With r²SCAN+rVV10, we obtain for Li₂C₆H₄O₈S₂·2H₂O (P1̄, No. 2) a C11 of 44.5 GPa, a C12 of 23.7 GPa, a C13 of 22.9 GPa, a C22 of 45.1 GPa, a C23 of 13.5 GPa and a C33 of 82.1 GPa.

With DFT-r2SCAN, we obtain for CaGa8 (I4/mmm) a density of electronic states at ε_F of 0.35 per eV per atom.

Calculations on Hf₂Rh₅Ge (hafnium rhodium germanide) (Pbam, No. 55) with DFT-r2SCAN yield an electric field gradient V_zz at Hf of -5.47 ×10²¹ V/m², a (V_xx − V_yy)/V_zz at the Hf site of 0.33, a magnitude of C_Q(Hf) of 445 MHz, a frequency of the uppermost Hf NQR line of 94.4 MHz, an electric field gradient V_zz at Ge of 6.20 ×10²¹ V/m² and a (V_xx − V_yy)/V_zz at the Ge site of 0.55.

With DFT-HSE06, we obtain for FrNp₂O₇ (francium neptunium oxide) (P2/m, No. 10) a calculated direct band gap of 0.49 eV.

Calculations on CeRhGa (Pnma) with DFT-r2SCAN yield an electric field gradient V_zz at Rh of 6.38 ×10²¹ V/m², a (V_xx − V_yy)/V_zz at the Rh site of 0.32, an electric field gradient V_zz at Ga of -4.75 ×10²¹ V/m², a (V_xx − V_yy)/V_zz at the Ga site of 0.96, a magnitude of C_Q(Ga) of 19.6 MHz and a frequency of the uppermost Ga NQR line of 11.2 MHz.

Calculations on MoGaGe (molybdenum gallium germanide) (Fdd2, No. 43) with DFT-r2SCAN yield an enthalpy of formation of -0.13 eV/atom.

Calculations on K₅NpO₅ (potassium neptunium oxide) (C2, No. 5) with DFT-HSE06 yield a calculated direct band gap of 2.12 eV.

Calculations on intermetallic Mg₃HfCu₈ (P3m1, No. 156) with DFT-r2SCAN yield a ρλ figure of merit along the worst transport axis of 18.2 ×10⁻¹⁶ Ω m².

With r²SCAN+rVV10, we obtain for Sr₁₀Bi₃Sb₃ (strontium bismuth antimonide) (P6̄2m, No. 189) an intraband plasma frequency of 0.43 eV, an rms Fermi velocity ⟨v_F²⟩^(1/2) of 2.48 ×10⁵ m/s, a ρλ of 740 ×10⁻¹⁶ Ω m², an ω_p,min of 0.27 eV, a largest intraband plasma frequency of 0.64 eV and a ρλ along the most favorable axis of 392 ×10⁻¹⁶ Ω m².

Calculations on intermetallic NiAgZn₆ (P4/mmm, No. 123) with DFT-r2SCAN yield a CIELAB lightness L* of 85, an a* value of -1, a colour coordinate b* of 2 and a C* (CIELAB color) of 2.

With DFT-r2SCAN, we obtain for BaZnAlSi₂ (barium zinc aluminum silicide) (I4̄m2, No. 119) an electric field gradient V_zz at Ba of 4.75 ×10²¹ V/m², a (V_xx − V_yy)/V_zz at the Ba site of 0.00, a magnitude of C_Q(Ba) of 27.1 MHz, a frequency of the uppermost Ba NQR line of 13.6 MHz, an electric field gradient V_zz at Zn of -1.09 ×10²¹ V/m² and a (V_xx − V_yy)/V_zz at the Zn site of 0.00.

With DFT-r2SCAN, we obtain for B2 CuGd an atomic volume of 21.2 Å³ per atom. In experiments on it, the volume is 21.47 Å³/atom (diffraction).